Formula & Space group & Case & Method & Result & measured \\
\hline
boron trioxide & R3 & - & r²SCAN+rVV10 & formation energy -2.50 eV per atom & B2O3 (phase not stated): formation enthalpy -1273 kJ/mol (298 K) \\
Fe6In7AlO21 & P6_3/m & - & r²SCAN+U & gain of a spin spiral over the lowest collinear order 4.6 meV per magnetic atom; twist of the spin spiral 273 ° per nm; period of the spin spiral 13 Å; angle from collinear of the spiral's nearest spins that turn 61 ° & - \\
FeNi2Ge3 & Pnma & (111) surface & DFT (PBEsol) & work function 4.75 eV & - \\
MnFeGa2 & I4/mmm & - & r2SCAN meta-GGA & density 7.73 g/cm³; energy above competing phases 7 meV/atom; cohesive energy 3.57 eV/atom; states at Fermi level 0.51 per eV per atom & - \\
Ag2GeS3 & Cmc2_1 & - & r2SCAN meta-GGA & bulk modulus 56 GPa & - \\
W2MoN5 & C2/m & - & r2SCAN meta-GGA & formation energy -0.37 eV per atom & - \\
LiSiBO4 & R3 & - & r2SCAN meta-GGA & volume 9.2 Å³ per atom & LiSiBO4 (I-4): volume 9.29 Å³/atom (diffraction) \\
In6Si2O7 & P-3 & - & r2SCAN meta-GGA & volume 19.4 Å³ per atom & - \\
BaLaNbVO6 & R-3 & (01-18) surface & r2SCAN meta-GGA & surface energy 1.30 J/m² & - \\
Lu3ScV4Ge4 & P4mm & - & r2SCAN meta-GGA & density 7.81 g/cm³; energy above competing phases 4 meV/atom; cohesive energy 4.95 eV/atom; states at Fermi level 0.34 per eV per atom & - \\
CuZn2GaS4 & I-4 & - & r2SCAN meta-GGA & volume 19.1 Å³ per atom & CuZn2GaS4 (I-42m): volume 19.03 Å³/atom (299 K, diffraction) \\
Mo6OsSi & Pm-3 & - & r2SCAN meta-GGA & net magnetic moment 0.00 μB per atom & - \\
Cs4TeS & P4/mmm & - & r2SCAN meta-GGA & net magnetic moment 0.00 μB per atom & - \\
LiMnOs3 & P4/nmm & - & r2SCAN meta-GGA & calculated band gap 0.00 eV & - \\
AcAgS2 & R-3m & - & r²SCAN+rVV10 & volume 33.6 Å³ per atom & - \\
W5O12 & P2_13 & - & r²SCAN+U & energy above competing phases 85 meV/atom & - \\
BaIn2RuO6 & C2/m & - & r2SCAN meta-GGA & density 5.68 g/cm³; energy above competing phases 115 meV/atom; cohesive energy 4.85 eV/atom & - \\
LiBe4H5(BH4)4 (001) surface & P-4 & - & r2SCAN meta-GGA & surface energy 0.11 J/m² & - \\
AgTiNbO5 & Pnma & - & r2SCAN meta-GGA & net magnetic moment 0.00 μB per atom & - \\
AuSb2O6 & C2/m & - & r²SCAN+rVV10 & net magnetic moment 0.00 μB per atom & - \\
Mn4RuIr2Ga & I-4m2 & - & r2SCAN meta-GGA & bulk modulus 175 GPa & - \\
CoRuO2(BO3) & P2_1/c & - & r²SCAN+U & formation energy -1.67 eV per atom & - \\
TaFe3 & R-3m & - & r2SCAN meta-GGA & bulk modulus 181 GPa & - \\
SnMo2Se5 & P312 & - & r²SCAN+rVV10 & density 6.35 g/cm³; energy above competing phases 32 meV/atom; cohesive energy 4.28 eV/atom & - \\